At the HSE level, Ba2O6WZn (#225) shows a calculated Eg^dir of 4.508 eV and a median optical transition energy of 9.715 eV. At the GGA-PBEsol level, Y4HfRh5 (P4/mmm) (+1% uniaxial strain along [001]) shows a DOS within ~0.2 eV of EF of 0.484 states/eV per atom. According to GFN1-xTB (tight binding), CGe (#156) (biaxial ε∥ = -1%, (0001) plane) (remark: doubtful: it relaxed to a cell whose proportions differ from the given one's by over 8%) has a DOS within ~0.2 eV of EF of 0.210 states/eV per atom, an E_strain of 3.134 meV/atom and an avg. in-plane stress (+ = tension) of -3.786 GPa. According to HSE, Cl6Fr2GaK (#225) has a calculated Eg^dir of 4.811 eV and a median optical transition energy of 11.38 eV. At the rSCAN level, HgPb3S3Se (#160) (remark: doubtful: the k-points may have missed a band edge, or a crossing of bands) shows a calculated energy gap of 0.75 eV. At the MACE-MPA-0 (machine-learned potential) level, MoAu5 (P-62m) (+2% biaxial strain in the (0001) plane) shows an E_strain of 7.208 meV/atom and an avg. in-plane stress (+ = tension) of 3.054 GPa. According to SOGGA, CoFePd2 (#44) (at the lattice parameters of Mn2FeCo) has a net magnetic moment μ of 1.22 Bohr magnetons per atom. At the MACE-MPA-0 (machine-learned potential) level, GeNb6Sb (#200) shows a V/N of 18.1 Å³/atom. At the PET-OMAD-S (machine-learned potential) level, Al2WZn (#139) shows a C44 of 92.31 GPa, a polycrystalline Poisson's ratio ν (Hill average) of 0.243, a polycrystalline longitudinal sound velocity of 5.539 km s⁻¹, a shear sound speed (polycrystalline) of 3.227 km s⁻¹ and an elastic-constant Debye temperature TD of 437.1 K. According to GGA-PBEsol, Cr2Ta5 (#166) ((0001) in-plane biaxial strain of +1.5%, no out-of-plane cell relaxation) has a DOS within ~0.2 eV of EF of 1.099 states/eV per atom, an E_strain of 9.950 meV/atom and an avg. in-plane stress (+ = tension) of 6.769 GPa. According to optB88-vdW, Ag4Co (#72) (+0.75% [100] uniaxial strain) has a net magnetic moment μ of 0.31 Bohr magnetons per atom. At the PBEsol+DMFT level, CoIr9Ru2 (#123) (biaxial ε∥ = -0.5%, (100) plane) shows a largest long-lived d-shell local moment in the paramagnetic state of 0.344 μB, a largest unscreened (instantaneous) d-shell local moment of 1.559 μB and a quasiparticle mass enhancement of 1.131. At the r²SCAN level, a 2D sheet of S2Sn shows a directionally averaged hole effective mass (harmonic mean) of 0.470 mₑ. According to GGA-PBEsol, wurtzite TeZn (#186) (biaxial ε∥ = -3%, (11-20) plane) has a directionally averaged hole effective mass (harmonic mean) of 0.259 mₑ, an E_strain of 15.61 meV/atom and an avg. in-plane stress (+ = tension) of -2.805 GPa. When unstrained TeZn (phase not stated) is measured, the hole mass is 0.6 m_e (weighted average). At the r2SCAN+D3(BJ)-ATM level, O17Ti9 (#2) (biaxial ε∥ = +1%, (010) plane) shows a DOS within ~0.4 eV of EF of 0.524 states/eV per atom, an E_strain of 2.452 meV/atom and an avg. in-plane stress (+ = tension) of 3.628 GPa. At the GGA-PBEsol level, MnNaO2 (#2) (at the lattice parameters of AgMnO2) shows a largest single-site spin moment (m_max) of 3.370 μB. Measurements on unstrained MnNaO2 (P-1) find an ordered moment of 2.92 μB (for Mn, neutron powder diffraction). According to r²SCAN, Co3Ru (#187) has a net magnetic moment μ of 1.29 Bohr magnetons per atom. At the HISS+SOC level, AsLu2Te (#187) (remark: doubtful: it includes the strain energy of another functional's geometry) shows an energy difference ΔE with respect to the P63/mmc ordered configuration of 119.3 meV/atom. At the optB86b-vdW level, Ag2AuPdSi6 (#3) shows a calculated energy gap of 0.00 eV. At the GGA-PBEsol level, CGeSi5Sn (#16) (-1.5% [001] uniaxial strain) shows a V/N of 18.8 Å³/atom. According to v2-sregTM, O6SnSrTi2 (#146) has a calculated Eg^dir of 2.266 eV. At the LDA level, As2CaMgRb2 (#115) (remark: doubtful) shows a directionally averaged hole effective mass (harmonic mean) of 1.045 mₑ. According to rVV10, C4H4P8 (#14) has a density of 1.898 g cm⁻³, an average nearest-neighbour interatomic distance of 1.548 Å, a unit cell dimension a of 7.058 Å, a unit cell dimension b of 6.363 Å, a unit-cell edge length c of 12.53 Å and a β (conventional cell) of 111.2 deg. At the rVV10 level, C3H9ClSn (#11) (1 GPa) shows a V/N of 10.6 Å³/atom. According to GFN1-xTB (tight binding), Si5Ge6C (P3m1) (-0.75% uniaxial strain along [0001]) has a V/N of 21.4 Å³/atom. According to GGA-PBEsol, Al2CoCrPt2Ti2 (#47) (+1.5% [100] uniaxial strain) has a unit cell dimension a of 4.218 Å, a unit cell dimension b of 4.271 Å, a unit-cell edge length c of 6.053 Å, a density of 9.909 g cm⁻³, an average nearest-neighbour interatomic distance of 2.587 Å and a shortest Al–X distance (X in the first shell) of 2.582 Å. According to HSE06+D3, β-acetonitrile (C2H3N) (#36) has a calculated energy gap of 8.22 eV. According to GGA-PBEsol, Be2Ca3Cu2P4 (#164) has a V/N of 17.2 Å³/atom. According to GFN1-xTB (tight binding), C3Ge2Si4Sn (#44) (biaxial ε∥ = +0.5%, (100) plane) has a DOS within ~0.2 eV of EF of 0.153 states/eV per atom, an E_strain of 0.383 meV/atom and an avg. in-plane stress (+ = tension) of 0.677 GPa. At the r²SCAN level, AlCo2Cu2Ni (#44) (at the lattice parameters of IrCo2Cu2Al) shows a net magnetic moment μ of 0.64 Bohr magnetons per atom. At the vdW-DF3-opt2 level, CH4N2O (P21212) (at 1 GPa) shows a directionally averaged hole effective mass (harmonic mean) of 3.674 mₑ. According to HSE, BaO2Zn (#152) (biaxial ε∥ = -2.4%, (10-10) plane) has a calculated Eg^dir of 4.053 eV, an E_strain of 8.518 meV/atom and an avg. in-plane stress (+ = tension) of -3.271 GPa.